Calculated properties

At the PET-MAD-S 1.6 (machine-learned potential) level, Li₂MgSiTe₄ (space group I-42m, #121) shows an E_form of -0.76 eV/atom.

According to HSEsol, a 2D slab of ordered WS₁.₅Te₀.₅ has a theoretical direct band gap of 2.198 eV.

At the r2SCAN level, ZrAgGe (space group P4/nmm) (on the lattice of ZrCuGe) shows an optical reflectance for 589 nm light of 49.23 %, an index of refraction n for 589 nm light of 3.597, an imaginary refractive index (589 nm) of 2.685, an index of refraction n for 193 nm light of 1.930 and an imaginary refractive index (193 nm) of 1.739.

At the PET-OMAD-S (machine-learned potential) level, gallium antimonide (-2.4% (001) biaxial strain) (remark: without LO-TO splitting) shows a top zone-centre optical mode of 224 cm-1. Experiment gives GaSb (F-43m) a highest zone-centre phonon of 226 cm⁻¹ (by Raman scattering, on a bulk sample).

According to r2SCAN, Cu₂MnPt (space group P4/mmm, #123) (under 2.5 GPa pressure) has a unit-cell parameter a of 3.740 angstrom, a unit cell dimension c of 3.741 angstrom, a ρ of 11.96 g cm⁻³ and an average nearest-neighbour interatomic distance of 2.645 angstrom.

At the mBJ level, C₂SiTi (space group P6₃mc, #186) (+0.75% uniaxial strain parallel to [11-20]) (remark: doubtful) shows a hole effective mass mh* harmonically averaged over directions of 1.772 m₀.

According to AM05, CCrN₂Nb₂ (space group P-3m1, #164) has a DOS near EF (about ±0.2 eV) of 0.318 states/eV per atom, a degree of spin polarisation around EF of -5.60 % and a highest spin moment of any atom of 2.534 μ_B.

At the HSE06@PBE level, CdCsLuSe₃ (space group Cmcm, #63) (in the unit cell of CsLuCdTe₃) shows a theoretical bandgap of 2.68 eV.

According to rev-vdW-DF2, ordered Al₂S₁.₅SeTe₀.₅ (space group Cm, #8) has a ρ of 3.819 g cm⁻³, an average nearest-neighbour interatomic distance of 2.416 angstrom, a unit-cell parameter a of 6.412 angstrom, a unit-cell edge length b of 3.600 angstrom, a unit cell dimension c of 18.45 angstrom and a lattice angle β of the conventional cell of 90.44 degrees.

At the HSE06 level, Rb2KI3Br6 (space group C2/m) shows a cell volume per atom of 39.3 A^3/atom.

At the rVV10 level, C₁₂H₈O₄S₄ (space group C222₁, #20) shows an electron effective mass of 1.82 m₀.

At the HSE12s level, LuC2 (space group C2/c) (on the lattice of GdC2) shows a theoretical bandgap of 0.00 eV. When unstrained LuC2 (I4/mmm) is measured, the band gap is 0 eV (a metal, no gap).

According to r2SCAN, Pd₂PtSc (space group P4/mmm, #123) has an E_form of -0.97 eV/atom.

According to r2SCAN, F₅HHfK₂ (space group Amm2, #38) (under 16 GPa pressure) has a lowest photon energy hν with α ≥ 10 μm⁻¹ of 6.333 eV, an optical reflectance for 589 nm light of 6.244 %, an index of refraction n for 589 nm light of 1.666, an imaginary refractive index (589 nm) of 0.000 and an imaginary refractive index (193 nm) of 0.266.

According to HSE06, BrCl₃GaNa (space group Cm, #8) (-2.4% uniaxial strain parallel to [010]) has a theoretical direct band gap of 5.343 eV.

According to LDA, AgCuIn2S4 (space group P1) has a theoretical bandgap of 0.00 eV.

According to PET-OMAD-S (machine-learned potential), ordered In₀.₅Ga₁.₅NAs (space group Cmm2, #35) has a cell volume per atom of 17.5 A^3/atom.

At the PBEsol+DMFT level, NiPt₃ (space group P4/mmm, #123) shows a largest screened d-shell local moment in the paramagnetic phase of 0.338 μ_B, a largest instantaneous d-shell moment m_inst of 1.063 μ_B and a quasiparticle mass enhancement factor m*/mb of 1.305.

At the optPBE-vdW level, InGaAl6As8 (space group Cm) shows a hole effective mass mh* harmonically averaged over directions of 0.229 m₀.

At the HSE06 level, Ba₂O₅P₂ (space group P4/mmm, #123) shows a theoretical bandgap of 0.00 eV.

At the TM level, Al₃Au₅ (space group Cmmm, #65) (remark: doubtful: it includes the strain energy of another functional's geometry) shows an E_form of -0.21 eV/atom.

According to PBEsol, BaZnGe2O6 (space group R-3) (remark: doubtful) has a hole effective mass mh* harmonically averaged over directions of 1.942 m₀.

At the LDA level, NaNCO (space group R3m) shows a cell volume per atom of 12.9 A^3/atom. As measured, it has a volume of 13.93 Å³/atom (diffraction).

According to PET-OMat-S (machine-learned potential), L10 iron platinum (space group P4/mmm, #123) (under 2 GPa pressure) has a cell volume per atom of 12.9 A^3/atom. Measurements on FePt (P4/mmm) at ambient pressure find a volume of 13.70 Å³/atom (diffraction).